{"compound": "Gd2S3-type Sc2O3", "method": "HISS", "calculated bandgap energy [eV]": 4.87, "measured": "Sc2O3 (Ia-3): band gap 6.0 eV (approximate)"}
{"compound": "Hf3C2N", "space_group": "I4/mmm", "method": "r2SCAN-L", "density of electronic states g(E) within roughly 0.2 eV on either side of the Fermi level [states/eV per atom]": 0.188}
{"compound": "HfCo2Si2", "space_group": "I4/mmm", "system": "under 2 GPa pressure", "method": "PBEsol", "density of electronic states g(E) within roughly 0.2 eV on either side of the Fermi level [states/eV per atom]": 0.497, "arithmetic mean of the Voigt and Reuss shear moduli [GPa]": 117.9, "polycrystalline Young's modulus (Hill) [GPa]": 299.2, "C11 [GPa]": 338.5, "C12 [GPa]": 149.4, "C13 [GPa]": 149.3}
{"compound": "Zn2Si", "space_group": "Fm-3m", "system": "(001) biaxial strain, ε = +1%", "method": "OFR2", "V/N [A^3/atom]": 16.5}
{"compound": "Li2ClBr", "space_group": "R-3m", "method": "PBEsol", "lowest zone-center optical phonon frequency (negative if imaginary) [cm⁻¹]": 92.52, "direction-averaged optical dielectric constant": 3.337, "static refractive index n(0) averaged over directions": 1.827, "birefringence (n_e − n_o)": -0.010}
{"compound": "YScIrZn", "space_group": "F-43m", "method": "PBEsol", "Debye temperature from elastic constants [K]": 248.6}
{"compound": "MgHfPtZn", "space_group": "F-43m", "system": "-1.5% biaxial strain in the (001) plane", "method": "r2SCAN", "remark": "without LO-TO splitting", "maximum zone-center phonon frequency (no LO-TO splitting) [cm⁻¹]": 280}
{"compound": "Ga3V2Nb", "space_group": "C2/m", "method": "HSE06", "V/N [A^3/atom]": 14.6}
{"compound": "WAlS4", "space_group": "Cmmm", "system": "+3.6% shear strain between [100] and [001]", "method": "optB88-vdW", "density of electronic states g(E) within roughly 0.2 eV on either side of the Fermi level [states/eV per atom]": 0.602, "E_strain [meV per atom]": 4.800, "tangential stress [GPa]": 2.200}
{"compound": "Ruddlesden-Popper TiSr2O4", "space_group": "I4/mmm", "system": "(110) biaxial strain, ε = +1%", "method": "r2SCAN", "lowest zone-center optical phonon frequency (negative if imaginary) [cm⁻¹]": 109.0, "isotropic average of the lattice thermal conductivity tensor at 300 K [W/(m K)]": 5.766, "lattice contribution to the thermal conductivity normal to the c axis at 300 K [W/(m K)]": 6.433, "κ_L,c(300 K) [W/(m K)]": 4.433, "average lattice thermal conductivity of the isotopically pure crystal at 300 K [W/(m K)]": 5.786, "measured": "TiSr2O4 (I4/mmm): thermal conductivity 2.9 W/(m K) (film, 200 nm, along c, 295 K, time-domain thermoreflectance)"}
{"compound": "SnCdPbS3", "space_group": "P3m1", "system": "(0001) biaxial strain, ε = -0.75%", "method": "HISS", "V/N [A^3/atom]": 23.4}
{"compound": "SrRhGeSi2", "space_group": "I4mm", "method": "r2SCAN", "bulk resistivity × MFP, c direction [10⁻¹⁶ Ω m²]": 16.90}
{"compound": "InAlP2", "space_group": "P3m1", "system": "+3% biaxial strain in the (0001) plane", "method": "PBEsol", "lowest zone-center optical phonon frequency (negative if imaginary) [cm⁻¹]": 75.25, "isotropic average of the lattice thermal conductivity tensor at 300 K [W/(m K)]": 32.30, "lattice contribution to the thermal conductivity normal to the c axis at 300 K [W/(m K)]": 36.47, "κ_L,c(300 K) [W/(m K)]": 23.94, "average lattice thermal conductivity of the isotopically pure crystal at 300 K [W/(m K)]": 32.39}
{"compound": "AgNiPt8", "space_group": "P2/m", "method": "EAM (force field)", "S-wave velocity of the polycrystalline material [km s⁻¹]": 1.835, "Debye temperature from elastic constants [K]": 251.8}
{"compound": "ZrHf2GeO8", "space_group": "I-42m", "method": "PBEsol", "lowest zone-center optical phonon frequency (negative if imaginary) [cm⁻¹]": 90.35, "isotropic average of the lattice thermal conductivity tensor at 300 K [W/(m K)]": 3.145, "lattice contribution to the thermal conductivity normal to the c axis at 300 K [W/(m K)]": 3.411, "κ_L,c(300 K) [W/(m K)]": 2.614, "average lattice thermal conductivity of the isotopically pure crystal at 300 K [W/(m K)]": 3.155}
{"compound": "corundum-type In2O3", "space_group": "R-3c", "system": "+1.5% biaxial strain in the (11-20) plane", "method": "r2SCAN+D3(BJ)+SOC", "E_strain [meV per atom]": 4.390, "mean in-plane stress σ_∥ (positive = tensile) [GPa]": 3.638}